BaCdSbH (P4/nmm) by r²SCAN+rVV10 -> rigidity modulus 22 GPa, modulus of elasticity 55 GPa
η-TiNi3 (P63/mmc) by r²SCAN -> V/N 11.4 A^3/atom; vs observed: volume = 11.67 Å³/atom (diffraction)